DFT results

A (010) film of TiW2NbO8 (about 10 Å thick (on the ordered crystal's own axes), with Se for the outermost O) was studied in PBEsol, where its calculated Eg equals 0.00 eV.
The (110) surface of cubic Sr2AgBi (space group Fm-3m) (5.6 Å slab) was studied in TM, where its calculated Eg equals 0.00 eV.
The (11-20) surface of trigonal BaCu2Se2 (space group P-3m1) (6.3 Å slab) was studied in HISS+SOC, where its calculated Eg equals 2.27 eV. As measured, bulk BaCu2Se2 (Pnma) has a band gap of 1.63 eV (diffuse reflectance).
orthorhombic Co5Al2Ga4 (space group Imm2) was studied in PBEsol, where its calculated Eg equals 0.00 eV.
The (101) surface of Mg5Pt3 (space group I4/mcm) (4.7 Å film) was studied in HSE06, where its calculated Eg equals 0.00 eV.
Within HSE06, the (100) surface of monoclinic In3P2As (space group C2) (18.9 Å slab) is found to have a calculated Eg of 1.41 eV.
Within mTASK, tetragonal YCu2P2 (space group P4/nmm) is found to have a calculated Eg of 0.00 eV.
Within HISS, monoclinic Fe2Pt2Pd5 (space group C2/m) is found to have a calculated Eg of 0.00 eV.
Within HSE06, hexagonal La3Rh2PtSn3 (space group P-62m) is found to have a calculated Eg of 0.00 eV.
Within LDA, orthorhombic WCr (space group Imma) is found to have a calculated Eg of 0.00 eV.
Within PBEsol, the (100) surface of tetragonal CsBr2 (space group I4/mmm) (12.2 Å slab) is found to have a calculated Eg of 1.23 eV.
The (010) surface of orthorhombic Ni5As2 (space group Ibam) (11.2 Å slab) was studied in HSE06, where its calculated Eg equals 0.00 eV.
Within HSEsol, trigonal SrMgO2 (space group P3121) is found to have a calculated Eg of 4.81 eV.
Within HSE06, the (100) surface of orthorhombic CrRu3 (space group Imm2) (4.0 Å slab) is found to have a calculated Eg of 0.00 eV.
The (110) surface of tetragonal V2Mo (space group I4/mmm) (6.4 Å slab) was studied in HSE06, where its calculated Eg equals 0.00 eV.
Within HSEsol, In4Sn4BiSb3 (space group P-43m) is found to have a calculated Eg of 0.00 eV.
Within rVV10, TaWS4 (space group Pmma) is found to have a calculated Eg of 0.00 eV.
tetragonal Mn2Fe5Al (space group I4/mmm) was studied in HISS, where its calculated Eg equals 0.00 eV.
Within HSE06, the (001) surface of monoclinic Cu4Al (space group P21/m) (12.7 Å slab) is found to have a calculated Eg of 0.00 eV.
The (010) surface of monoclinic RuSeTe (space group P21/c) (12.3 Å slab) was studied in HISS+SOC, where its calculated Eg equals 1.09 eV.
The (11-20) surface of trigonal YCu2As2 (space group P-3m1) (6.0 Å slab) was studied in r2SCAN, where its calculated Eg equals 0.00 eV.
hexagonal TaTi3Cu3 (space group P6mm) was studied in r2SCAN, where its calculated Eg equals 0.00 eV.
The (100) surface of tetragonal Mg2LaSnGe (space group I4mm) (11.0 Å slab) was studied in HSE06, where its calculated Eg equals 0.00 eV.
A two-dimensional structure of triclinic CuAsO2 (space group P-1) (3-layer-thick film) was studied in LDA+U, where its calculated Eg equals 1.66 eV.